Simulation summary

| Formula | Symmetry | Case | Functional | Result | measured |
|---|---|---|---|---|---|
| NiFe2O4 | P4122 | - | r2SCAN+rVV10 | shear modulus G 71 GPa; Young's modulus of elasticity 192 GPa | NiFe2O4 (Fd-3m): Young's modulus = 180 GPa; NiFe2O4 (trevorite, Fd-3m): shear modulus = 71.3 GPa (ultrasonic) |
| GdAuIn | #189 | (10-11)-oriented surface | r²SCAN | surface energy σ 1.1 J/m^2 | - |
| ScRh4Si2 | #62 | (102)-oriented surface | r²SCAN | surface energy σ 2.1 J/m^2 | - |
| hexagonal ZnIn2S4 | #186 | - | r2SCAN+rVV10 | isolated-layer ionization energy IE (work function if metallic) 5.34 eV; vacuum potential step across an isolated monolayer 2.68 eV; calculated band gap increase from bulk to freestanding monolayer -0.54 eV; 2D magnetization M2D of a freestanding layer 0 μB per nm²; E_exf 34.8 meV/Å^2 | - |
| Rb2TeSe4 | #12 | (110)-oriented surface | r2SCAN+rVV10 | surface energy σ 0.3 J/m^2 | - |
| Pb4GeTeS4 | #166 | - | r2SCAN+rVV10 | density 7.32 g/cc; decomposition energy (negative if stable) 82 meV/atom; cohesive energy (E_coh) 3.62 eV per atom | - |
| ThNF | #166 | - | HSE06 | calculated direct band gap 3.29 eV | band gap = 3.0 eV (approximate experimental value) |
| Sr3Ga2O6 | P21 | (100) surface | r²SCAN | surface energy σ 0.7 J/m^2 | - |